Calculated properties

InBAl2N4 [Cm, #8] by GGA-PBEsol => density 4.739 g/cm^3, mean distance to the closest neighbouring atom 1.762 Å, unit-cell parameter a 11.08 Å, cell length b 3.075 Å, c-axis lattice parameter 5.425 Å, β angle of the conventional unit cell 116.7 degrees
Cs6OCl4 [R-3c, #167], biaxially strained by +1% in the (0001) plane by HSE => calculated direct band gap 3.043 eV
Co2Pt2SiGe [P-6m2, #187] by PET-OMat-S (machine-learned potential) => softest optical mode frequency at q = 0 (negative if unstable) 41.40 cm⁻¹
Mn2P2O7 [C2/m, #12], initial space group C2/m by DFT-LDA => unit-cell parameter a 6.530 Å, cell length b 8.415 Å, c-axis lattice parameter 4.503 Å, density 3.904 g/cm^3, mean distance to the closest neighbouring atom 1.630 Å, β angle of the conventional unit cell 102.7 degrees [lab value: a = 6.62, b = 8.578, c = 4.538 Å (powder, 296 K, X-ray diffraction, on the paper's own axes), density = 3.71 g/cm³ (monoclinic, 298 K)]